DFT results

| Compound | Symmetry | System | Theory | Remark | Computed energy band gap [eV] | measured |
|---|---|---|---|---|---|---|
| trigonal Sr₂PI | #164 | - | r²SCAN | - | 1.76 | - |
| BaW2S6 | C2/m | - | HSE | - | 1.26 | - |
| WRu | P-1 | - | HSE12s | - | 0.00 | WRu (phase not stated): band gap = 0 eV (a metal, no gap) |
| hexagonal TaAu₂ | #191 | - | HSE | - | 0.00 | - |
| tetragonal BaNi₂Ge₂O₇ | #139 | - | HSE | not the ground state | 1.84 | - |
| BeZnO2 | I-42d | - | GGA-PBEsol | - | 2.74 | - |
| tetragonal MnBeZn₂O₄ | #121 | - | PBE0 | - | 2.90 | - |
| rhombohedral Cd₂HfSnO₆ | #146 | +3% biaxial strain in the (0001) plane | GLLB-SC | - | 3.63 | - |
| tetragonal NaCu₂VSe₄ | #111 | - | HISS+SOC | - | 1.96 | - |
| orthorhombic O (oxygen) | #63 | - | HSE06+D3 | - | 2.27 | - |
| trigonal AgAlS₂ (silver thioaluminate) | #156 | +2.25% shear strain between [0001] and [11-20] | DSH | - | 2.99 | unstrained AgAlS2 (I-42d): band gap = 3.13 eV (single crystal, room-temperature gap) |
| cubic V₆WGe | #200 | - | HSE12 | - | 0.00 | - |
| cubic Cs₂SrCaBr₆ | #225 | - | DD-RSH-CAM | - | 7.12 | - |
| monoclinic CsRbH₄N₂ | #6 | +3% biaxial strain in the (001) plane | LAK | - | 2.32 | - |
| monoclinic AuPS₂ | #8 | +2.4% uniaxial strain along [001] | DD-RSH-CAM+SOC | - | 0.88 | - |
| triclinic Tl₂SeSO₅ | #1 | on the lattice of Cs2SeSO5 | DD-r²SCANH | - | 6.22 | - |
| triclinic MgZnSn₂P₃Sb | #1 | - | LAK | - | 1.20 | - |
| Rb2LiRhBr6 | P-3m1 | +2% uniaxial strain along [11-20] | HSE | - | 2.80 | - |
| cubic GeP₂ (germanium diphosphide) | #205 | at 8 GPa | HSE | - | 0.00 | - |
| trigonal Ti₂CN | #164 | - | HSE | - | 0.00 | - |
| orthorhombic Ca₂C₃ | #58 | - | r²SCAN | - | 1.80 | - |
| SrMgZnAl2 | Imm2 | - | TPSS | - | 0.00 | - |
| orthorhombic IrPt | #51 | on the lattice of CoPt | DFT-LDA | - | 0.00 | - |
| monoclinic Cu₂HgSnSe₃Te | #8 | - | MS-PBEl | - | 0.00 | - |
| orthorhombic TiSi₃O₈ | #65 | - | BLYP | - | 1.75 | - |
| trigonal LaCoPoO₆ | #149 | - | HSE | - | 2.86 | - |
| V5Fe | Cmmm | - | HSE03+SOC | - | 0.00 | - |
| monoclinic Y₆C₃Se₂S | #12 | +0.5% biaxial strain in the (001) plane | HSE | - | 0.45 | - |
| trigonal ZrSn₂S₅Se | #156 | +0.8% biaxial strain in the (0001) plane | r²SCAN+D3(BJ) | - | 1.12 | - |
| SrAgSeCl | P4/nmm | - | MGGAC | - | 2.01 | - |
| monoclinic InAlGaP₃ | #9 | - | optB88-vdW | - | 1.45 | - |
| trigonal YGa₂Ge₂ | #164 | - | HSE | - | 0.00 | - |